{"compound": "trigonal bismuth thiochloride (BiSCl)", "space_group": "P3m1, #156", "experiment": "BiSCl (Pnma): volume 25.79 Å³/atom (diffraction)", "method": "rev-vdW-DF2", "volume per atom [Å^3/atom]": 28.0}
{"compound": "trigonal TaVN", "space_group": "P-3m1, #164", "method": "DFT-r2SCAN", "volume per atom [Å^3/atom]": 11.9}
{"compound": "monoclinic CaCdZnO3", "space_group": "P21/m, #11", "method": "DFT-PBEsol", "volume per atom [Å^3/atom]": 11.9}
{"compound": "spinel nickel orthogermanate", "system": "pressurized to 8 GPa", "method": "DFT-r2SCAN", "volume per atom [Å^3/atom]": 9.6}
{"compound": "trigonal GeSi2C2Sn", "space_group": "P3m1, #156", "method": "PET-MAD-S 1.6 (machine-learned potential)", "volume per atom [Å^3/atom]": 15.5}
{"compound": "rhombohedral Cd4SnTe5", "space_group": "R-3m, #166", "method": "DFT-r2SCAN", "volume per atom [Å^3/atom]": 28.8}
{"compound": "RbLiSO4", "space_group": "F-43m", "experiment": "RbLiSO4 (P21/c): volume 15.06 Å³/atom (diffraction)", "method": "PBEsol+D3(BJ)", "volume per atom [Å^3/atom]": 16.0}
{"compound": "hexagonal CaAuSb", "space_group": "P63mc, #186", "system": "ε_[1-100] = -2.4%, uniaxial", "experiment": "unstrained CaAuSb (P63/mmc): volume 23.85 Å³/atom (diffraction)", "method": "DFT-HSE06", "volume per atom [Å^3/atom]": 25.0}
{"compound": "trigonal HfNb2Se6", "space_group": "P-31m, #162", "method": "SCAN+rVV10", "volume per atom [Å^3/atom]": 22.9}
{"compound": "Hf4Se4Te3S", "space_group": "P3m1", "method": "r²SCAN+D3(BJ)", "volume per atom [Å^3/atom]": 27.3}
{"compound": "rhombohedral InGa4P3Sb2", "space_group": "R3m, #160", "method": "r²SCAN+D3(BJ)-ATM", "volume per atom [Å^3/atom]": 24.4}
{"compound": "cubic CuZn3Te4", "space_group": "P-43m, #215", "system": "ε_biax = -2% in the (110) plane", "method": "DFT-PBEsol", "volume per atom [Å^3/atom]": 26.3}
{"compound": "monoclinic ScAlN2", "space_group": "P2/m, #10", "method": "DFT (LDA)", "volume per atom [Å^3/atom]": 9.6}
{"compound": "Rb2NaTeH", "space_group": "P4/mmm", "method": "DFT (LDA)", "volume per atom [Å^3/atom]": 28.6}
{"compound": "monoclinic TaNb2Se6H3", "space_group": "Cm, #8", "method": "DFT (LDA)", "volume per atom [Å^3/atom]": 15.8}
{"compound": "SrHe2TiF6", "space_group": "Fm-3m", "method": "DFT-PBEsol", "volume per atom [Å^3/atom]": 15.7}
{"compound": "Ru2GeAl", "space_group": "P4/mmm", "method": "DFT-PBEsol", "volume per atom [Å^3/atom]": 13.3}
{"compound": "monoclinic CsKWO2F4", "space_group": "Cm, #8", "system": "ε_biax = +3% in the (001) plane", "method": "PET-OMat-S (machine-learned potential)", "remark": "doubtful: it relaxed to a cell whose proportions differ from the given one's by over 8%", "volume per atom [Å^3/atom]": 21.3}
{"compound": "Hf2CoPdGe2", "space_group": "P3m1", "method": "r²SCAN-L", "volume per atom [Å^3/atom]": 16.5}
{"compound": "orthorhombic potassium metaaluminate (KAlO2)", "space_group": "Pna21, #33", "experiment": "KAlO2 (Pbca): volume 14.35 Å³/atom (diffraction)", "method": "DFT-r2SCAN", "volume per atom [Å^3/atom]": 14.5}
{"compound": "In2Al2As3Sb", "space_group": "R3m", "system": "+2% uniaxial strain along [1-100]", "method": "SG4", "volume per atom [Å^3/atom]": 27.0}
{"compound": "rhombohedral InAl4P5", "space_group": "R3m, #160", "method": "MS0", "volume per atom [Å^3/atom]": 21.6}
{"compound": "orthorhombic Freon 13 (CClF3)", "space_group": "Cmc21, #36", "method": "MACE-MPA-0+D3(BJ) (machine-learned potential)", "remark": "doubtful: it relaxed to a cell whose proportions differ from the given one's by over 8%", "volume per atom [Å^3/atom]": 16.7}
{"compound": "BaP3", "space_group": "C2/m", "method": "DFT-HSE06", "volume per atom [Å^3/atom]": 24.8}
{"compound": "hexagonal Nb2Al", "space_group": "P63/mmc, #194", "method": "DFT-HSE06", "volume per atom [Å^3/atom]": 17.0}
{"compound": "cubic CaAuAgIn", "space_group": "F-43m, #216", "method": "PET-OMAD-S (machine-learned potential)", "volume per atom [Å^3/atom]": 20.5}
{"compound": "orthorhombic Au3Cu5", "space_group": "Cmmm, #65", "system": "ε_biax = +2.4% in the (001) plane", "method": "r²SCAN-L", "volume per atom [Å^3/atom]": 14.3}
{"compound": "tetragonal Pt2AgZn", "space_group": "P4/mmm, #123", "system": "pressurized to 6 GPa", "method": "DFT-PBEsol", "volume per atom [Å^3/atom]": 14.4}
{"compound": "monoclinic calcium wolframate (CaWO4)", "space_group": "P2/c, #13", "experiment": "CaWO4 (I41/a): volume 13.04 Å³/atom (298 K, diffraction)", "method": "DFT (LDA)", "volume per atom [Å^3/atom]": 11.9}
{"compound": "tetragonal SrCa3S4", "space_group": "P4/mmm, #123", "system": "ε_[110] = -0.75%, uniaxial", "method": "PET-OMat-S (machine-learned potential)", "volume per atom [Å^3/atom]": 24.5}
{"compound": "orthorhombic Ti4ZnCoN2", "space_group": "Amm2, #38", "method": "DFT-HSE06", "volume per atom [Å^3/atom]": 11.8}
{"compound": "monoclinic YFAt2", "space_group": "Cm, #8", "method": "PET-MAD-S 1.6+D3(BJ) (machine-learned potential)", "volume per atom [Å^3/atom]": 29.7}